Compound  Space group  Case  measured  Method  Remark  Result
Ge2Rh2Sr(101) slab  No. 139  7.9 Å thick  -  r²SCAN  -  density of states within about 0.2 eV of the Fermi energy 0.662 states/eV per atom
chalcopyrite-type zinc germanium phosphide  -  neutral germanium antisite on the zinc site, 32-atom host supercell, chemical potentials taken from the elemental phases  -  GGA-PBEsol  doubtful  formation enthalpy 2.0 eV
hafnium nitride  No. 194  at a (0001) biaxial strain of +1%  -  GGA-PBEsol  -  cell parameter a 3.155 angstrom; unit cell dimension c 5.352 angstrom
Ag3Cl5Na2(010) slab  No. 12  7.9 Å thick  -  r²SCAN  -  EA 3.0 eV
InGaZnO4  Imma  -  InGaZnO4 (R-3m): band gap = 3.27 eV (powder, optical gap)  HSE  -  calculated largest spacing between adjacent energy levels near the Fermi level 3.390 eV; calculated energy gap between occupied and unoccupied states 3.390 eV
YSc2AlN4  P2/m  Sr substituting for Y, 1 in 4  -  GGA-PBEsol  -  cell parameter a 5.544 angstrom; cell parameter along the b axis 3.190 angstrom; unit cell dimension c 5.579 angstrom; ⟨dNN⟩ (dopant site, 6-fold coordination) 2.399 angstrom; relative change in mean atomic volume 1.578 %
SSeW  No. 160  2D slab, 5-layer  -  optB86b-vdW  doubtful  EA 5.7 eV
CdMgO6SnTi  No. 146  -  -  MACE-MPA-0+D3(BJ) (machine-learned potential)  -  mean atomic volume 12 Å³ per atom
ordered Ge0.5Si0.5O2(110) slab  No. 109  8.7 Å thick  -  CHGNet 0.3.0 (machine-learned potential)  -  γ_surf 0.7 J/m2
C15 HfZn2  No. 227  substitutional scandium on the hafnium site, 1-in-8 replacement  -  GGA-PBEsol  -  energy of substitution -0.2 eV
zircon-type lutetium phosphate  No. 141  -  band gap = 8.27 eV (approximate value)  HSE06@PBE  -  calculated Eg 8.0 eV
AsCa6N2Sb  No. 225  -  -  WC  -  heat of formation -1.3 eV atom⁻¹
ordered BiNbTe0.5Se3.5  No. 6  -  -  PBE+D3(BJ)  -  mean atomic volume 26 Å³ per atom
GeSi4Sn  No. 2  neutral tin monovacancy, 36-atom simulation cell  -  vdW-DF-cx  -  calculated energy gap between occupied and unoccupied states 0.000 eV
ordered In0.8Al0.2Sb(010) slab  No. 8  4.6 Å thick  -  GGA-PBEsol  -  γ_surf 0.4 J/m2
platinum  -  (111) slab, roughly 9 angstroms thick  -  GGA-PBE  -  E_vac − EF 5.7 eV